[optB86b-vdW] Mg2K2Si2O7 [#162]: calculated widest DOS gap near the Fermi level EF = 5.311 eV, calculated HOMO-LUMO gap = 5.311 eV
[HSE06] CaSr3S4 [#65], N substitutional on S (next to 1 Ca and 5 Sr), substituted fraction x = 1/16: calculated widest DOS gap near the Fermi level EF = 2.198 eV, calculated HOMO-LUMO gap = 2.198 eV, total magnetic moment per cell = 1 Bohr magnetons
[r2SCAN] Ga2AsSb [#1], Te substitutional on Sb (site 3 of 4), substituted fraction x = 1/8: calculated widest DOS gap near the Fermi level EF = 0.280 eV, calculated HOMO-LUMO gap = 0.000 eV [lab value: undoped GaAs0.5Sb0.5 (alloy, F-43m): band gap = 0.81 eV]
[HSE06] ScIn3S6 [P21/m]: calculated widest DOS gap near the Fermi level EF = 2.079 eV, calculated HOMO-LUMO gap = 2.079 eV
[HSE06] PbRhZrLi [#216]: calculated widest DOS gap near the Fermi level EF = 1.579 eV, calculated HOMO-LUMO gap = 1.579 eV
[LDA] dibismuth triselenide [#2], neutral missing Bi atom (site 2 of 2), supercell of 30 atoms: calculated widest DOS gap near the Fermi level EF = 0.930 eV, calculated HOMO-LUMO gap = 0.000 eV [lab value: undoped Bi2Se3 (quintuple-layer structure, R-3m): band gap = 0.3 eV (ARPES)]
[RS-DDH] Sn2NiFeV2 [#122], neutral missing Ni atom, supercell of 24 atoms: calculated widest DOS gap near the Fermi level EF = 0.312 eV, calculated HOMO-LUMO gap = 0.312 eV
[ωB97X] Al3InN4 [#65]: calculated widest DOS gap near the Fermi level EF = 9.303 eV, calculated HOMO-LUMO gap = 9.303 eV